Computed values

compound, symmetry, case, method, theoretical band gap [eV], observed
ordered Zr₀.₅Ti₀.₅Si(010) surface, #31, 20.3-Å-thick slab, PBEsol, 0.00, -
fcc copper(110) surface, -, 6.3-Å-thick slab, PBEsol+D3(BJ), 0.00, "bulk Cu (Fm-3m): band gap 0 eV (a metal, no gap)"
HfZrSn2S8, Pm, "sheet, 2 layers", r²SCAN+D3(BJ)-ATM, 1.61, -
2H-aluminium phosphide, -, -, PBEsol+D3(BJ), 1.83, AlP (phase not stated): band gap 2.45 eV (approximate)
Ni₃Fe(100) surface, #139, 3.5-Å-thick slab, PBE, 0.00, -
HfSnSi2O8, P1, -, revPBE, 3.49, -
BiSbTe₃, #12, "two-dimensional crystal, N = 2 layers", PBE+D3(BJ), 0.46, -
Sn3S2Se4, Cm, "sheet, 1 layer", HSE06@PBE, 1.48, -
NaCl-type cesium iodide(110) surface, -, 13.9-Å-thick slab, HSE06@PBE, 4.29, bulk CsI (Pm-3m): band gap 6.2 eV
EuGe2-type strontium digermanide(11-20) surface, -, 6.2-Å-thick slab, PBEsol, 0.00, -
In₃PAs₂(110) surface, #20, 17.1-Å-thick slab, LDA, 0.76, "bulk In3PAs2 (alloy, F-43m): band gap 0.7 eV (0 K, transmission edge and photoluminescence)"
SrHf₅(110) surface, #10, 11.1-Å-thick slab, r²SCAN, 0.00, -
wurtzite SiGe, P63mc, -, MS2, 0.82, "Si0.5Ge0.5 (alloy, amorphous): optical gap 1.45 eV (film, hydrogenated a-Si,Ge:H, about 50 at.% Ge, glow discharge, Tauc plot)"
GaAlNAs(11-20) surface, #156, 7.1-Å-thick slab, PBEsol, 0.51, -
3C-silicon carbide, -, -, HSE06@PBE, 2.30, band gap 2.39 eV (3C)
MoRu(11-20) surface, #187, 6.8-Å-thick slab, revPBE, 0.00, "bulk Mo0.5Ru0.5 (alloy): band gap 0 eV (a metal, no gap)"
ordered Mg₀.₅Cd₀.₅Se(11-20) surface, #160, 6.5-Å-thick slab, PBEsol, 1.98, -
ordered Zr₀.₂₅Ti₀.₇₅Si, #47, -, PBEsol, 0.00, -
HfZrTi₂O₈, #21, -, PBEsol+U, 2.50, -
ordered ZnS₀.₈Se₀.₂(11-20) surface, #160, 7.8-Å-thick slab, PBE, 2.27, -
ordered K₄Sb₀.₅P₂.₅, #38, -, PBE, 0.00, -
RuAl₂, #164, -, PBE, 0.00, "RuAl2 (Fddd): band gap 0.3 eV (polycrystal, 95% dense, Arrhenius fit of resistivity above 500 K)"
ordered Ta₀.₅Nb₀.₅C(110) surface, #123, 6.7-Å-thick slab, optB88-vdW, 0.00, -
AuInSn(11-20) surface, #166, 9.3-Å-thick slab, PBE, 0.00, -